DFT (PBEsol) gives AgCuPdSn intermetallic (Pm) (+2.4% biaxial strain in the (100) plane) a density of states within about 0.2 eV of the Fermi level of 0.365 states/eV per atom, an energy relative to the unstrained cell of 7.636 meV/atom and a mean in-plane stress, positive in tension of 3.153 GPa.
MACE-MPA-0 (machine-learned potential) predicts that BaSrNb2O6 (barium strontium niobium oxide) (P4/mmm) (at 3 GPa) has a volume of 14 Å³/atom.
DFT-LDA gives CdHgSSe (R3m) a volume of 26 Å³/atom.
r2SCAN meta-GGA predicts that NbSe2F (P2_12_12_1) (remark: doubtful: it includes the strain energy of another functional's geometry) has an energy relative to the Amm2 structure of -62.80 meV/atom.
PET-MAD-S 1.6 (machine-learned potential) predicts that CdF2 (P3121) has a volume of 13 Å³/atom. Measurements on CdF2 (Fm-3m) find a volume of 13.03 Å³/atom (diffraction).
DFT (PBE) gives Cd5Sn (R32) (+1% biaxial strain in the (0001) plane) (remark: doubtful) an energy relative to the unstrained cell of 1.432 meV/atom.
DFT (PBE) predicts that CsCl-type FeCo has a bulk modulus of 192 GPa. Experimentally, FeCo (Pm-3m) has a bulk modulus of 188 GPa (300 K).
PET-OMat-S (machine-learned potential) gives Pb3Ge5 (P3m1) (remark: doubtful: it relaxed to a cell whose proportions differ from the given one's by over 8%) a bulk modulus of 40 GPa.
mBJ predicts that GaAl3N4 (gallium aluminum nitride) (P3m1) (+3% biaxial strain in the (0001) plane) has a hole mass (harmonic mean over directions) of 0.744 m_e.
DFT (PBE) gives HfWTi3C5 (hafnium tungsten titanium carbide) (R3m) (-1% biaxial strain in the (0001) plane) a volume of 11 Å³/atom.
MACE-MPA-0 (machine-learned potential) predicts that Hf2V2CN3 (C2/m) has a volume of 11 Å³/atom.
DFT (PBE) predicts that PdPt2Ni (Pmmm) has a density of states within about 0.2 eV of the Fermi level of 1.566 states/eV per atom, a mean Fermi velocity of 2.714 10⁵ m/s, a spin polarisation near the Fermi level of -41.06 % and a largest spin moment on one atom of 0.873 μB.
DFT (PBE) gives SnGe (tin germanide) (P6_3mc) (-0.8% uniaxial strain along [11-20]) (remark: without LO-TO splitting) a highest zone-center phonon of 224 cm-1.
AM05 gives Sn2SiGeO8 (Pmmm) (-1% biaxial strain in the (001) plane) an electron effective mass of 0.20 m_e.
r2SCAN meta-GGA gives Li2SnWO6 (lithium tin tungsten oxide) (R3) a hole mass (harmonic mean over directions) of 2.519 m_e.
HSEsol gives WMo3O12 (tungsten molybdenum oxide) (Pm) a calculated smallest direct gap of 3.567 eV.
PBE+U predicts that Mn3PF12 (Im-3m) has a lattice constant a of 7.946 Å.
r2SCAN+D3(BJ) gives LiBiSCl2 (Cmcm) (remark: doubtful) a hole mass (harmonic mean over directions) of 1.153 m_e.
DFT (PBEsol) predicts that NbTaC2 (niobium tantalum carbide) (R-3m) (on the lattice of HfTaC2) has a density of states within about 0.2 eV of the Fermi level of 0.353 states/eV per atom and a mean Fermi velocity of 7.188 10⁵ m/s.
DFT (PBE) predicts that BaSrTiZrO6 (F-43m) has an electron effective mass of 0.60 m_e.
SCAN predicts that ilmenite-type MnTiO3 (-1% uniaxial strain along [0001]) has a hole mass (harmonic mean over directions) of 2.628 m_e and a largest spin moment on one atom of 4.401 μB. In experiments on unstrained MnTiO3 (R-3), the ordered moment is 4.6 μB (for Mn, neutron diffraction).
DFT-LDA predicts that B1 AgF (+2.4% uniaxial strain along [001]) has a mean Fermi velocity of 2.423 10⁵ m/s, an energy relative to the unstrained cell of 0.407 meV/atom and a uniaxial stress, positive in tension of 0.784 GPa.
DFT (PBEsol) gives half-Heusler ZrNiSn (F-43m) (-1% biaxial strain in the (001) plane) a density of 8.092 g/cm³, a mean distance to the nearest neighbour of 2.616 Å, a shortest distance from Sn to its first shell of neighbours of 2.616 Å, a longest distance from Sn to its first shell of neighbours of 2.616 Å and a strain normal to the (001) plane of 0.586 %. When unstrained ZrNiSn (MgAgAs type, F-43m) is measured, the density is 7.81 g/cm³ (X-ray density, X-ray powder diffraction).
DFT (PBE) gives Zr2NiAs2 (zirconium nickel arsenide) (P6_3/mmc) a formation energy of -1.0 eV/atom.